With optB88-vdW, we obtain for ordered Hf$_{0.25}$Ti$_{0.75}$O$_{2}$ [P2] a harmonic mean of the directional hole effective masses of 2.047 m_e.
Calculations on a two-dimensional crystal of ordered PtS$_{0.5}$Se$_{1.5}$ (biaxial strain ε$_{∥}$ = +2%) with DFT-PBE yield a calculated band-gap energy of 1.3 eV.
With LAK, we obtain for Al$_{2}$BN$_{3}$ [P3m1] a harmonic mean of the directional hole effective masses of 0.785 m_e.
Calculations on MoSSe [P6$_{3}$mc] (biaxially strained by +1.6% in the (0001) plane) with PBE+D3(BJ) (remark: without LO-TO splitting) yield a highest-frequency Γ mode without LO–TO splitting of 431 1/cm. Experiment gives MoSSe (Janus 2H-type monolayer, P3m1) a highest zone-centre phonon of 444 cm⁻¹ (monolayer, 10 K, Raman).